Simulation summary

RPBE predicts that MnS2 [Pnnm] (+4.5% biaxial strain in the (001) plane, other dimensions held) (remark: doubtful) has a density of states within about 0.2 eV of the Fermi level of 0.322 states/eV per atom.
HSE06@PBE gives CdZnSn2O6 [R3] (+3% biaxial strain in the (10-10) plane) a computed band gap of 2.69 eV.
rev-vdW-DF2 predicts that Rb2PdF6 [Fm-3m] (-2% biaxial strain in the (001) plane) has a volume of 17.2 Å³ per atom. Measurements on unstrained Rb2PdF6 (Fm-3m) find a volume of 17.48 Å³/atom (diffraction).
PBE predicts that Ti2NbW3Al10 [P4mm] (remark: doubtful: it includes the strain energy of another functional's geometry) has a formation energy of -0.20 eV per atom.
PBEsol predicts that MoSiC2 [P63mc] (+2% uniaxial strain along [0001]) has a lattice constant a of 3.073 Å, a lattice constant c of 11.35 Å, a density of 5.297 g/cm³, a mean distance to the nearest neighbour of 1.937 Å, a shortest distance from C to its first shell of neighbours of 1.872 Å and a longest distance from C to its first shell of neighbours of 2.118 Å.
MEAM (force field) predicts that FePd [R-3m] (-1% biaxial strain in the (10-10) plane) has an energy relative to the unstrained cell of 1.991 meV/atom and a mean in-plane stress, positive in tension of -2.368 GPa.
LAK predicts that GaSnTe2 [P4/mmm] has a volume of 31.5 Å³ per atom.
LDA predicts that ordered MgS0.25Se0.25Te0.5 [P-42m] has a volume of 28.1 Å³ per atom.
PBEsol predicts that NiSi2 [Fm-3m] (-1.5% uniaxial strain along [001]) has a volume of 13.0 Å³ per atom. In experiments on unstrained NiSi2 (Fm-3m), the volume is 13.17 Å³/atom (diffraction).
PW91 predicts that a 2D sheet of InSe has an ionization energy of 6.01 eV.
PBEsol predicts that FeCoNi [P3m1] (-1% uniaxial strain along [0001]) has a lattice constant a of 2.463 Å, a lattice constant c of 6.036 Å, a density of 9.082 g/cm³, a mean distance to the nearest neighbour of 2.455 Å, a shortest distance from Co to its first shell of neighbours of 2.451 Å and a longest distance from Co to its first shell of neighbours of 2.477 Å.
PBEsol+U gives Cu2ZnSiSe4 [I-42m] a hole mass (harmonic mean over directions) of 0.253 m_e.